| Crystal | Symmetry | System | Theory | Result | measured |
|---|---|---|---|---|---|
| BaSrNiWO6 | F-43m | +1.6% uniaxial strain along [001] | PBEsol+U | highest spin magnetic moment among all atomic sites 1.717 Bohr magnetons | - |
| B2Eu2GdNi7 | P63/mmc, No. 194 | - | PBE+U | enthalpy of formation -0.33 eV per atom | - |
| nickel oxide | P4/nmm, No. 129 | - | rev-vdW-DF2 | enthalpy of formation -0.64 eV per atom | NiO (Fm-3m): formation enthalpy -57.5 kcal/mol, or -1.25 eV/atom (298 K) |
| wurtzite copper(I) chloride | P63mc, No. 186 | - | DFT-LDA | effective mass of electrons 0.18 mₑ | CuCl (F-43m): electron mass 0.5 m_e (quoted handbook value) |
| HfO8SiZr2 | Pm, No. 6 | - | PBE0@PBE | calculated minimum direct energy gap 5.520 eV | - |
| magnesium silicon nitride | R3m, No. 160 | biaxially strained by -1.5% in the (0001) plane | HSE06@PBE | calculated electronic band gap 3.00 eV | unstrained MgSiN2 (wurtzite-type superstructure, orthorhombic, Pna21): band gap 5.6 eV (powder, X-ray absorption and emission spectroscopy) |
| C7Hf2Ta3V2 | R3m, No. 160 | biaxially strained by +1.2% in the (0001) plane | GGA-PBEsol | volume 10.8 Å3/atom | - |
| CuSi2Zr | P4/nmm, No. 129 | - | GGA-PBEsol | ρ 5.785 g/cm3; avg. NN distance r_NN 2.529 Å; cell parameter a 3.679 Å; length of lattice vector c 8.946 Å; Si-site bond distance averaged over the first neighbor shell 2.598 Å | - |